First-principles data

At the DFT (PBEsol) level, Sn<sub>2</sub>CdSe<sub>2</sub>Te (space group Fmm2) (using the GeSn<sub>2</sub>Se<sub>2</sub>Te cell parameters) shows an average nearest-neighbour interatomic distance of 2.938 Å and an average distance from the Cd site to its 6 nearest neighbors of 2.959 Å.
According to hybrid DFT (HSE06), ScNi2Pt2Au (space group Imm2) (+2.4% biaxial strain in the (001) plane, other dimensions held) has a theoretical energy band gap of 0.0 eV.
According to DFT (PBEsol), the cobalt ruthenium silicide Co<sub>2</sub>RuSi<sub>2</sub> (space group R3m) (using the Co<sub>2</sub>NiSi<sub>2</sub> cell parameters) has an average nearest-neighbour interatomic distance of 2.257 Å and an average distance from the Ru site to its 14 nearest neighbors of 2.589 Å.
According to sX-LDA, MgZnSe2 (space group R3m) (+2.4% biaxial strain in the (10-10) plane) has a theoretical E<sub>g</sub>^dir of 2.206 eV.
According to r2SCAN+rVV10, ordered ZrSe<sub>1.2</sub>Te<sub>0.8</sub> (space group P-3m1) has a DOS near E<sub>F</sub> (about ±0.4 eV) of 0.232 states/eV per atom, a VRH shear modulus G of 21.49 GPa, a Young's modulus E in the Hill approximation of 52.39 GPa, an elastic constant C<sub>11</sub> of 96.86 GPa, an elastic constant C<sub>12</sub> of 20.53 GPa and an elastic constant C<sub>13</sub> of 10.00 GPa.
At the HSE06+D3 level, C<sub>10</sub>H<sub>6</sub>Te<sub>2</sub> (space group P-1) (biaxial ε<sub>∥</sub> = -3.6%, (001) plane) shows a longest H–neighbour distance in the first coordination sphere of 1.083 Å.
According to PET-MAD-S 1.6 (machine-learned potential), the calcium copper arsenide CaCuAs (space group I4<sub>1</sub>md) has a bulk modulus B<sub>0</sub> of 63 GPa.
At the DFT (PBEsol) level, TaWMoN3 (space group R3) (-0.75% uniaxial strain along [0001]) shows a DOS near E<sub>F</sub> (about ±0.4 eV) of 0.412 states/eV per atom, a strain energy per atom of 1.351 meV per atom and a σ<sub>uniaxial</sub> (tensile > 0) of -5.324 GPa.
According to PET-OMAD-S+D3(BJ) (machine-learned potential), Cd3Pb2Se4Te (space group R3m) (remark: without LO-TO splitting) has a maximum zone-center phonon frequency (no LO-TO splitting) of 194 cm⁻¹.
Experiment gives N2 (Pa-3) an optical gap of 8.5 eV (film, 6 K, VUV absorption). At the r2SCAN+D3(BJ) level, alpha-nitrogen (space group Pa-3) (remark: doubtful: the pseudopotential, basis or grid may have caused an error) shows a theoretical E<sub>g</sub>^dir of 7.781 eV.
At the DFT (r2SCAN) level, TiMoPtSi3 (space group Amm2) (+2.4% uniaxial strain along [001]) shows a DOS near E<sub>F</sub> (about ±0.2 eV) of 0.534 states/eV per atom.
According to hybrid DFT (HSE06), the barium manganese oxide Ba<sub>2</sub>MnO<sub>3</sub> (space group P-3m1) has a largest local spin magnetic moment μ<sub>spin</sub> of 4.593 μB.
According to hybrid DFT (HSE06), AgBC<sub>4</sub>N<sub>4</sub> (silver tetracyanoborate) (space group P-43m) (remark: doubtful) has an orientationally averaged effective hole mass (harmonic average) of 5.068 mₑ.
According to DFT (r2SCAN), In<sub>5</sub>N<sub>2</sub>Sb<sub>3</sub> (space group Imm2) (under uniaxial strain of +1.6% in the [010] direction) has an a-axis lattice constant of 3.480 Å, a b of 24.93 Å, a c of 5.463 Å, a ρ<sub>calc</sub> of 6.780 g/cm³, an average nearest-neighbour interatomic distance of 2.499 Å and a minimum first-shell distance around N of 2.135 Å.
At the PET-OMat-S (machine-learned potential) level, Ti2VMoC4 (space group C2/m) shows a minimum optical phonon frequency ω<sub>min</sub> at the Γ point (imaginary modes negative) of 153.3 cm⁻¹.
At the PET-OMat-S+D3(BJ) (machine-learned potential) level, C<sub>20</sub>H<sub>10</sub>N<sub>2</sub> (space group P-1) (remark: without LO-TO splitting) shows a maximum zone-center phonon frequency (no LO-TO splitting) of 3165 cm⁻¹.
According to PET-OMAD-S (machine-learned potential), Mo<sub>2</sub>Au intermetallic (space group I4/mmm) has a cell volume per atom of 16 Å^3/atom.
At the DFT (PBEsol) level, FeCo<sub>2</sub>Ga intermetallic (space group P4/mmm) shows a minimum optical phonon frequency ω<sub>min</sub> at the Γ point (imaginary modes negative) of 128.2 cm⁻¹.
According to rVV10, C<sub>4</sub>H<sub>5</sub>ClN<sub>2</sub>O<sub>4</sub> (space group P2<sub>1</sub>/c) (at p = 6 GPa) (remark: doubtful) has an orientationally averaged effective hole mass (harmonic average) of 4.876 mₑ.
According to SOGGA, BaLiPt intermetallic (space group P4/nmm) has a minimum optical phonon frequency ω<sub>min</sub> at the Γ point (imaginary modes negative) of 52.52 cm⁻¹.
At the TPSS level, the sodium gold hafnium telluride NaAu<sub>3</sub>HfTe<sub>4</sub> (space group P-43m) (biaxial ε<sub>∥</sub> = +3.6%, (001) plane) shows an orientationally averaged effective hole mass (harmonic average) of 0.363 mₑ.
According to mBEEF, V2MnRu3 (space group P4/mmm) (remark: not the ground state) has a magnetic moment of 0.8 μ_B/atom.
According to DFT (r2SCAN), ordered Ba<sub>1.5</sub>Sr<sub>0.5</sub>FeO<sub>3</sub> (space group C2) has a magnetic moment of 0.5 μ_B/atom.
According to DFT (PBEsol), TiC (space group P-6m2) has a DOS near E<sub>F</sub> (about ±0.2 eV) of 0.196 states/eV per atom and an average electron speed at the Fermi level of 2.439 10⁵ m/s.